Calculated properties

Task: estimate the DFT-PBEsol result for Ca3MgSr2Ba6 (No. 44) (+1.5% uniaxial deformation along [100]).
Answer: energy relative to the unstrained cell 0.316 meV/atom and uniaxial stress, positive in tension 0.163 GPa

Q: What does optB88-vdW give for antiperovskite InSc3N (-3.6% uniaxial deformation along [110])?
A: The lowest optical phonon at the zone centre (negative if imaginary) is 144.0 cm⁻¹.

Task: estimate the GFN1-xTB (tight binding) result for Si3CGe2 (No. 119) (-3.6% uniaxial deformation along [110]).
Answer: density of states within about 0.2 eV of the Fermi level 0.074 states/eV per atom, energy relative to the unstrained cell 7.691 meV/atom and uniaxial stress, positive in tension -3.493 GPa

Q: What does LAK give for TiHfPb2O6 (No. 146)?
A: The calculated smallest direct gap is 3.282 eV.

Q: What does HISS give for Lu2AsBi (R-3m) (+2.4% biaxial strain in the (0001) plane)?
A: The calculated band gap is 0.00 eV.

Q: What does PET-OMat-S (machine-learned potential) give for CdZn3Se4 (Pm)?
A: The energy of formation is -0.67 eV/atom.

Task: estimate the HSE12+SOC result for KAgZrF6 (P312) (at 10 GPa).
Answer: calculated smallest direct gap 5.784 eV

Task: estimate the DFT (r2SCAN) result for GaKBr3 (No. 12).
Answer: energy of formation -1.49 eV/atom

Q: What does DFT (r2SCAN) give for SnSrO3 (No. 12)?
A: The volume is 14.9 Å³/atom.
Experiment gives SnSrO3 (Pnma) a volume of 13.13 Å³/atom (diffraction).

Task: estimate the PET-OMAD-S (machine-learned potential) result for ZnLi4N2 (No. 166) (remark: without LO-TO splitting).
Answer: top optical phonon 706 cm-1

Task: estimate the PET-MAD-S 1.6 (machine-learned potential) result for Au5Pt (No. 12) (under 12 GPa) (remark: without LO-TO splitting).
Answer: top optical phonon 179 cm-1

Q: What does DFT (r2SCAN) give for Y6Ge3Se2S (No. 12)?
A: The shortest distance from S to its first shell of neighbours is 2.925 Å and the longest distance from S to its first shell of neighbours is 2.931 Å.